{"formula": "Rb2TeSe2", "sg": "Cmc21", "xc": "MACE-MPA-0+D3(BJ) (machine-learned potential)", "formation energy [eV/atom]": -0.85}
{"formula": "CuSbS2", "sg": "C2/c", "expt.": "CuSbS2 (Pnma): formation enthalpy -127 kJ/mol (at 298 K, by electromotive force measurements)", "xc": "LDA", "remark": "doubtful: it includes the strain energy of another functional's geometry", "formation energy [eV/atom]": -0.22}
{"formula": "Ta3Nb2Pt", "sg": "Cmmm", "xc": "MACE-MPA-0 (machine-learned potential)", "formation energy [eV/atom]": -0.28}
{"formula": "Nb2Ru3In", "sg": "P4/mmm", "xc": "HSE06", "remark": "doubtful: it includes the strain energy of another functional's geometry", "formation energy [eV/atom]": -0.41}
{"formula": "Ti3ZrO8", "sg": "I-42m", "xc": "revTPSS", "remark": "doubtful: it includes the strain energy of another functional's geometry", "formation energy [eV/atom]": -3.06}
{"formula": "V6Pb2O", "sg": "P-3m1", "xc": "LDA", "remark": "doubtful: it includes the strain energy of another functional's geometry", "formation energy [eV/atom]": -0.37}
{"formula": "TlCdF2Br", "sg": "P4mm", "xc": "rev-vdW-DF2", "formation energy [eV/atom]": -1.73}
{"formula": "AgAu3Cu2Ga4", "sg": "Amm2", "xc": "r2SCAN+SOC", "remark": "doubtful: it includes the strain energy of another functional's geometry", "formation energy [eV/atom]": -0.05}
{"formula": "Ir5CoAl4", "sg": "P4/mmm", "xc": "PET-OMat-S (machine-learned potential)", "formation energy [eV/atom]": -0.72}
{"formula": "Co2SnGe", "sg": "P21/c", "xc": "MACE-MPA-0 (machine-learned potential)", "formation energy [eV/atom]": -0.14}
{"formula": "MoNi2Zn", "sg": "P4/mmm", "xc": "r2SCAN+rVV10", "formation energy [eV/atom]": -0.12}
{"formula": "Ba2IrO6", "sg": "Fm-3m", "xc": "r2SCAN", "formation energy [eV/atom]": -1.74}
{"formula": "pyrochlore Lu2Ge2O7", "sg": "Fd-3m", "xc": "MACE-MPA-0 (machine-learned potential)", "formation energy [eV/atom]": -2.82}
{"formula": "U4Ir4TlIn", "sg": "P4/m", "xc": "r2SCAN", "remark": "doubtful", "formation energy [eV/atom]": -0.56}
{"formula": "Cd4ZrSc3Bi4", "sg": "I-42m", "xc": "vdW-DF-cx", "remark": "doubtful: it includes the strain energy of another functional's geometry", "formation energy [eV/atom]": -0.33}
{"formula": "HfTiTe3", "sg": "P21/m", "xc": "r2SCAN", "formation energy [eV/atom]": -0.87}
{"formula": "TiIrP", "sg": "P-62m", "xc": "PBEsol", "formation energy [eV/atom]": -1.07}
{"formula": "Mg8Au3Bi2", "sg": "Cmmm", "xc": "HSE06", "remark": "doubtful: it includes the strain energy of another functional's geometry", "formation energy [eV/atom]": -0.41}
{"formula": "Au5SnAs2", "sg": "Immm", "xc": "rev-vdW-DF2", "remark": "doubtful: it includes the strain energy of another functional's geometry", "formation energy [eV/atom]": 0.15}
{"formula": "BaNiAuP", "sg": "P4/nmm", "xc": "PBEsol", "formation energy [eV/atom]": -0.75}
{"formula": "RuRhCoNi2", "sg": "Cm", "xc": "PBEsol", "formation energy [eV/atom]": 0.08}
{"formula": "Mg2RuGa", "sg": "P63/mmc", "xc": "r2SCAN", "formation energy [eV/atom]": -0.21}
{"formula": "Sc3Ni2Ga", "sg": "P4/mmm", "xc": "OFR2", "remark": "doubtful: it includes the strain energy of another functional's geometry", "formation energy [eV/atom]": -0.54}
{"formula": "In2Ga2Al2P3Sb2As", "sg": "P1", "xc": "PET-OMat-S (machine-learned potential)", "formation energy [eV/atom]": -0.22}